DFT results

vdW-DF2 predicts that TaAs in I41md (+3% shear strain between [001] and [110]) (remark: without LO-TO splitting) has a top zone-centre optical mode of 235 cm-1. In experiments on unstrained TaAs (non-centrosymmetric body-centred tetragonal, I41md), the highest zone-centre phonon is 260.9 cm⁻¹ (single crystal, 300 K, polarized Raman scattering).
PBEsol gives ordered CaHf0.5Zr0.5Sb2 in P2/m, monoclinic (remark: without LO-TO splitting) a top zone-centre optical mode of 205 cm-1.
LDA gives bismuth trisulfide in C2/m, monoclinic (remark: without LO-TO splitting) a top zone-centre optical mode of 266 cm-1.
PBEsol+D3 gives BaPbF4 in P4/mmm, tetragonal (remark: without LO-TO splitting) a top zone-centre optical mode of 340 cm-1.
MACE-MPA-0 (machine-learned potential) predicts that NiAgTe in P4/nmm, tetragonal (remark: without LO-TO splitting) has a top zone-centre optical mode of 132 cm-1.
r2SCAN gives Ga4NP3 in Amm2 (remark: without LO-TO splitting) a top zone-centre optical mode of 502 cm-1.
PBEsol gives PbGeSi4 in P3m1, trigonal (remark: without LO-TO splitting) a top zone-centre optical mode of 469 cm-1.
PBEsol predicts that ordered In0.4Ga0.6P0.4As0.6 in Imm2, orthorhombic (remark: without LO-TO splitting) has a top zone-centre optical mode of 341 cm-1.
r2SCAN predicts that HfTiN2O in I4mm, tetragonal ((110)-plane biaxial strain: +1.6%, cell clamped out of plane) (remark: without LO-TO splitting) has a top zone-centre optical mode of 758 cm-1.
rev-vdW-DF2 predicts that ordered In0.75Al0.25As0.25P0.75 in Pmm2, orthorhombic (remark: without LO-TO splitting) has a top zone-centre optical mode of 393 cm-1.
PBEsol predicts that Nb2MoZn in P4/mmm, tetragonal (-2.25% strain along the [110] axis, no transverse cell relaxation) (remark: without LO-TO splitting) has a top zone-centre optical mode of 262 cm-1.
SevenNet-l3i5 (machine-learned potential) gives Sr2Pd3Ge in R-3m (remark: without LO-TO splitting) a top zone-centre optical mode of 181 cm-1.
HSE06 gives Cd2STe in Pmn21 (at 2 GPa) (remark: without LO-TO splitting) a top zone-centre optical mode of 282 cm-1.
r²SCAN+D3(BJ) gives gamma-indium monoselenide (remark: without LO-TO splitting) a top zone-centre optical mode of 229 cm-1. As measured, InSe (R3m) has a highest zone-centre phonon of 225 cm⁻¹ (γ (3R), single crystal, A1 nonpolar mode, Raman scattering).
MACE-MPA-0 (machine-learned potential) gives Ir3Au in R-3m, rhombohedral (remark: without LO-TO splitting) a top zone-centre optical mode of 154 cm-1.
GFN1-xTB (tight binding) predicts that Pd8Al in I4/mmm, tetragonal (remark: without LO-TO splitting) has a top zone-centre optical mode of 180 cm-1.
SevenNet-0 (machine-learned potential) gives Lu2B2O4SeS in Cm (remark: without LO-TO splitting) a top zone-centre optical mode of 1467 cm-1.
r2SCAN predicts that MgNi in P4/mmm, tetragonal (remark: without LO-TO splitting) has a top zone-centre optical mode of 293 cm-1.
PBEsol predicts that Sc3SiC in Pm-3m, cubic (remark: without LO-TO splitting) has a top zone-centre optical mode of 572 cm-1.
PBEsol predicts that Pd2AuSn2 in P3m1, trigonal (at p = 3 GPa) (remark: without LO-TO splitting) has a top zone-centre optical mode of 217 cm-1.
r2SCAN predicts that AuPt2Zn in P4/mmm, tetragonal (remark: without LO-TO splitting) has a top zone-centre optical mode of 181 cm-1.
r²SCAN+rVV10 predicts that Sc4S3 in R-3m, rhombohedral (remark: without LO-TO splitting) has a top zone-centre optical mode of 342 cm-1.
r2SCAN gives WPtRh in P4/nmm (on the lattice of WPtCu) (remark: without LO-TO splitting) a top zone-centre optical mode of 270 cm-1.
PBEsol predicts that B3N2P in C222, orthorhombic (remark: without LO-TO splitting) has a top zone-centre optical mode of 1091 cm-1.
r²SCAN+D3(BJ) predicts that beryllium sulphide in P-3m1, trigonal (remark: without LO-TO splitting) has a top zone-centre optical mode of 600 cm-1.
HSE06 gives AgIn5 in P4/mmm, tetragonal (remark: without LO-TO splitting) a top zone-centre optical mode of 109 cm-1.
r2SCAN gives Mn3Ga2Al in Cmmm (remark: without LO-TO splitting) a top zone-centre optical mode of 329 cm-1.
PET-OMAD-S (machine-learned potential) gives Sc5YN6 in Pmmm, orthorhombic (remark: without LO-TO splitting) a top zone-centre optical mode of 647 cm-1.
PBEsol predicts that ScHf2B6 in P6/mmm, hexagonal (remark: without LO-TO splitting) has a top zone-centre optical mode of 835 cm-1.
MACE-MPA-0 (machine-learned potential) gives MgCd2HgTe4 in P-42m (remark: without LO-TO splitting) a top zone-centre optical mode of 216 cm-1.
PBEsol gives B2 PdCu in Pm-3m (remark: without LO-TO splitting) a top zone-centre optical mode of 223 cm-1.
rVV10 predicts that ordered GaTe0.5S0.5 in P63mc, hexagonal (at p = 1 GPa) (remark: without LO-TO splitting) has a top zone-centre optical mode of 293 cm-1.